First-principles data

Within r²SCAN, a sheet of InSe is found to have a theoretical E$_{g}$^dir of 2.012 eV.

21R-SiC [R3m] was studied in revTPSS, where its theoretical E$_{g}$^dir equals 2.793 eV. Measurements on SiC (3C, F-43m) find a smallest direct gap of 6.0 eV (298 K).

Within optB88-vdW, Ge2SSe [R-3m] is found to have a theoretical E$_{g}$^dir of 0.194 eV. In experiments on Ge2SSe (alloy, Pnma), the smallest direct gap is 1.38 eV (polarised absorption and photoreflectance).

Within r²SCAN, ordered Sn$_{0.5}$Si$_{0.5}$O$_{2}$ [P2, No. 3] is found to have a theoretical E$_{g}$^dir of 2.838 eV.

Within HSE06, YN (yttrium nitride) [F$\bar{4}$3m, No. 216] is found to have a theoretical E$_{g}$^dir of 3.274 eV. As measured, YN (Fm-3m) has a smallest direct gap of 1.45 eV (powder, optical absorption edge).

Within PBE, KNaH2Te2 [Pm] (+3.6% uniaxial strain along [010], other dimensions held) is found to have a theoretical E$_{g}$^dir of 2.115 eV.

Within r²SCAN, a sheet of BiSbSeTe2 is found to have a theoretical E$_{g}$^dir of 1.170 eV.

Within PBEsol, Sc2TaNbO8 [C2] is found to have a theoretical E$_{g}$^dir of 3.546 eV.

Within HSE06@PBE, trigonal selenium (-3.6% biaxial strain in the (10-10) plane, other dimensions held) is found to have a theoretical E$_{g}$^dir of 1.194 eV. Measurements on unstrained Se (P3221) find a smallest direct gap of 1.95 eV (at an unstated temperature).

Sn$_{3}$SiGe$_{5}$C$_{9}$ [P31m, No. 157] (+1% biaxial strain in the (0001) plane) was studied in GLLB-SC, where its theoretical E$_{g}$^dir equals 2.619 eV.

Within r2SCAN0, titanium dioxide-II [Pbcn, No. 60] is found to have a theoretical E$_{g}$^dir of 5.330 eV. Measurements on TiO2 (anatase, I41/amd) find a smallest direct gap of 3.5 eV.

Within PBE, HfWO5 [Pmn21] (+2% biaxial strain in the (010) plane, other dimensions held) is found to have a theoretical E$_{g}$^dir of 0.999 eV.

A sheet of Sn3PbO4 (+0.8% uniaxial strain in its plane, at right angles to a shortest lattice vector) was studied in HSE06@PBE, where its theoretical E$_{g}$^dir equals 3.719 eV.

Within PBE+D3(BJ), ordered MoS$_{1.25}$Se$_{0.75}$ [Cm, No. 8] (-3.6% biaxial strain in the (100) plane, other dimensions held) is found to have a theoretical E$_{g}$^dir of 1.099 eV.

Within PBEsol, Al$_{3}$As$_{2}$Sb [Cm, No. 8] (+2% biaxial strain in the (001) plane) is found to have a theoretical E$_{g}$^dir of 1.089 eV.

InGaN2 [P63mc] (at 6 GPa) was studied in HSE06@PBE, where its theoretical E$_{g}$^dir equals 1.449 eV. Experimentally, In0.5Ga0.5N (alloy, wurtzite, P63mc) has a band gap of 1.75 eV (film, 295 K, optical absorption).

ordered Ga$_{0.5}$Al$_{0.5}$As [C222, No. 21] (+3% biaxial strain in the (010) plane) was studied in PBE, where its theoretical E$_{g}$^dir equals 0.523 eV.

Within PBE, ordered Hg$_{0.375}$Zn$_{0.625}$Te [P3m1, No. 156] (remark: doubtful: the gap is so narrow that the bands may be crossed or inverted) is found to have a theoretical E$_{g}$^dir of 0.027 eV.

Within rev-vdW-DF2, Ge$_{8}$S$_{2}$Se$_{5}$Te [Pm, No. 6] (-1% uniaxial strain along [100]) is found to have a theoretical E$_{g}$^dir of 0.598 eV.

Ge2BiSbSe5 [Cm] was studied in HSE03, where its theoretical E$_{g}$^dir equals 0.272 eV.

Cd5ZnS6 [P3m1] (+1% biaxial strain in the (0001) plane, other dimensions held) was studied in HSE06, where its theoretical E$_{g}$^dir equals 2.325 eV.

Sc2O3 [R-3c] was studied in r²SCAN, where its theoretical E$_{g}$^dir equals 5.003 eV. In the lab, Sc2O3 (Ia-3) shows a band gap of 5.7 eV.

GeSiS$_{2}$Se$_{2}$ [C2, No. 5] (+1% uniaxial strain along [001]) was studied in PW91, where its theoretical E$_{g}$^dir equals 1.744 eV.

Within LDA, Mg$_{6}$O$_{5}$S [P2/m, No. 10] is found to have a theoretical E$_{g}$^dir of 1.762 eV.

Within r²SCAN, Cd$_{3}$S$_{2}$Se [P2/m, No. 10] (-1.6% biaxial strain in the (001) plane) (remark: doubtful: the gap is so narrow that the bands may be crossed or inverted) is found to have a theoretical E$_{g}$^dir of 0.420 eV.

Within GW (G0W0@LDA), ordered Mg$_{0.5}$Zn$_{0.5}$O [P$\bar{6}$m2, No. 187] (-1.5% biaxial strain in the (10-10) plane) is found to have a theoretical E$_{g}$^dir of 4.143 eV. As measured, Mg0.5Zn0.5O (alloy, P63mc) has a band gap of 4.5 eV (film).

LuTaO4 [P-4m2] was studied in r²SCAN (remark: doubtful), where its theoretical E$_{g}$^dir equals 3.159 eV.

Within PBEsol, KLiSnN2 [P-4m2, No. 115] (+1% biaxial strain in the (100) plane, other dimensions held) is found to have a theoretical E$_{g}$^dir of 0.636 eV.

SrLi$_{4}$Se$_{2}$I$_{2}$ [P4/mmm, No. 123] was studied in PBE+D3(BJ)+SOC, where its theoretical E$_{g}$^dir equals 1.967 eV.

tetragonal lead titanate [P4mm, No. 99] (-1% biaxial strain in the (001) plane) was studied in GW (G0W0@PBE), where its theoretical E$_{g}$^dir equals 4.138 eV.

Within WC, TiSiO$_{4}$ (titanium orthosilicate) [Cmmm, No. 65] is found to have a theoretical E$_{g}$^dir of 1.032 eV.

NaLiSe [F-43m] (-2.25% biaxial strain in the (001) plane) was studied in PBE, where its theoretical E$_{g}$^dir equals 2.579 eV.